LDA predicts that trigonal Ti<sub>3</sub>SnO<sub>8</sub> in P3m1 has a hole conductivity effective mass (directional harmonic mean) of 1.308 m_0.

SevenNet-l3i5 (machine-learned potential) predicts that wurtzite SiC (starting from the wurtzite structure) has a formation enthalpy of -0.27 eV per atom. When SiC (β, cubic, F-43m) is measured, the formation enthalpy is -65.3 kJ/mol (298 K).

r2SCAN gives hexagonal AlP in P-6m2 a density of states N(E) averaged over approximately E<sub>F</sub> ± 0.2 eV of 0.268 states/eV per atom, a mean carrier speed at the Fermi energy of 12.41 10⁵ m/s and an E − E<sub>ZB</sub> of 614.7 meV atom⁻¹.

PW91 predicts that rhombohedral Ta<sub>3</sub>Hf<sub>2</sub>N<sub>5</sub> in R-3m (remark: doubtful: it includes the strain energy of another functional's geometry) has a formation enthalpy of -1.43 eV per atom.

PBE predicts that rhombohedral In<sub>7</sub>Ag<sub>4</sub>Sb in R3m has a volumetric mass density of 7.333 g/cm³, a mean nearest-neighbor separation of 2.907 Å, a cell length a of 4.768 Å, a c-axis lattice parameter of 46.81 Å and a ⟨d<sub>NN</sub>⟩ (Ag site, 8-fold coordination) of 2.922 Å.

PBEsol gives TiO2 in Fd-3m a volume per atom of 24.3 Å³ per atom. Experiment gives TiO2 (P42/mnm) a volume of 10.41 Å³/atom (diffraction).

PBEsol gives tetragonal WO<sub>3</sub> in P4/nmm (+2% strain applied along the [110] axis) a volume per atom of 14.1 Å³ per atom. Measurements on unstrained WO3 (P4/nmm) find a volume of 13.83 Å³/atom (diffraction).

MACE-MPA-0 (machine-learned potential) gives hexagonal ReMoS<sub>4</sub> in P-6m2 (remark: doubtful: it includes the strain energy of another functional's geometry) a formation enthalpy of -0.59 eV per atom.